GeSi3O8 in Cmmm, +1.6% biaxial strain in the (001) plane by HSE06 -> theoretical VBM–CBM gap 5.79 eV
HfSSe, sheet, under an in-plane biaxial strain of -0.5% by PBEsol -> theoretical VBM–CBM gap 0.57 eV
MgScSe2I in I-4m2 by GW (G0W0@PBE) -> theoretical VBM–CBM gap 3.17 eV
D019 Ti3Ga, (0001)-plane biaxial strain: -1.5% by LDA -> theoretical VBM–CBM gap 0.00 eV
InAlPSb in Pmm2, -3% uniaxial strain along [001], other dimensions held by HSE06@PBE -> theoretical VBM–CBM gap 0.99 eV
CsCl-type TiRh by LAK -> theoretical VBM–CBM gap 0.00 eV [expt.: TiRh (phase not stated): band gap 0 eV (a metal, no gap)]
GeSi2N4 in Imma, -2.4% biaxial strain in the (001) plane by GFN1-xTB (tight binding) -> theoretical VBM–CBM gap 1.40 eV
NiSBr in Pmmn by vdW-DF -> theoretical VBM–CBM gap 0.00 eV
cubic Y2O3 by r²SCAN+rVV10 -> theoretical VBM–CBM gap 4.67 eV [expt.: band gap 5.6 eV (approximate value)]
tantalum bismuth sulfide (TaBiS5) in Pm by HSE06 (remark: doubtful: the gap is so narrow that the bands may be crossed or inverted) -> theoretical VBM–CBM gap 0.09 eV
Zn6GaAl3O12 in Cm, +1% uniaxial strain along [001] by PBE0 -> theoretical VBM–CBM gap 3.91 eV
anatase-type ZrO2, (110)-plane biaxial strain: -2% by GW (G0W0@PBE) -> theoretical VBM–CBM gap 5.55 eV [expt.: ZrO2 (phase not stated): band gap 5.8 eV (gate oxide)]
tantalum niobium carbide (TaNbC2) in P-3m1, at the lattice parameters of TaNbN2 by PW91 -> theoretical VBM–CBM gap 0.00 eV
cubic perovskite PbSnO3 by HSEsol -> theoretical VBM–CBM gap 2.51 eV [expt.: PbSnO3 (Fd-3m): band gap 2.8 eV (powder, UV-vis diffuse reflectance)]
Ca2BiNbO6 in P4/mmm by PBEsol -> theoretical VBM–CBM gap 0.00 eV
cubic perovskite SrTiO3 by GW (G0W0@PBE) -> theoretical VBM–CBM gap 3.36 eV [expt.: band gap 3.3 eV (perovskite)]
Ge2CO6 in C222, on the lattice of Si2CO6 by PBEsol -> theoretical VBM–CBM gap 3.69 eV
Cd3STe2 in I-4m2, (100)-plane biaxial strain: -1% by HSE06 -> theoretical VBM–CBM gap 1.34 eV
RbOH in P21/m by B3LYP -> theoretical VBM–CBM gap 4.88 eV
lead scandium titanium oxide (PbSc2TiO6) in R32, 9 GPa by HSE06 -> theoretical VBM–CBM gap 2.36 eV
BiSbS3, sheet by LAK -> theoretical VBM–CBM gap 1.39 eV
tantalum niobium carbide (TaNb3C4) in Pm-3m by PBE -> theoretical VBM–CBM gap 0.00 eV
gamma-MgH2, (001)-plane biaxial strain: -1% by PBEsol -> theoretical VBM–CBM gap 3.30 eV
magnesium mercury oxide (Mg3HgO4) in Cmmm, (100)-plane biaxial strain: -0.75% by HSE06@PBE -> theoretical VBM–CBM gap 2.13 eV
bismuth iron oxide (BiFeO3) in R3c, -1.5% biaxial strain in (0001), no Poisson relaxation by LDA (remark: not the ground state) -> theoretical VBM–CBM gap 0.00 eV
W2SSe3 in P3m1, +1% uniaxial strain along [1-100] by GW (G0W0@PBE) -> theoretical VBM–CBM gap 1.17 eV
sodium lithium gallium selenide (NaLiGa2Se4) in C2221, under uniaxial strain of +1.5% in the [010] direction by B3LYP -> theoretical VBM–CBM gap 3.16 eV
barium tin tantalum oxide (Ba2SnTaO6) in P4/mmm by PW91 -> theoretical VBM–CBM gap 0.00 eV
tin magnesium oxide (Sn5MgO6) in P4mm, 8 GPa by LAK -> theoretical VBM–CBM gap 0.00 eV
copper bismuth fluoride (CuBiF4) in R-3m by HSE03 -> theoretical VBM–CBM gap 2.35 eV
gallium aluminum nitride (Ga2AlN3) in P3m1 by PBEsol -> theoretical VBM–CBM gap 2.41 eV [expt.: Ga2AlN3 (alloy, P63mc): band gap 4.09 eV (film, photoluminescence peak)]
Sc2MgO4 in R3m by PBE -> theoretical VBM–CBM gap 2.97 eV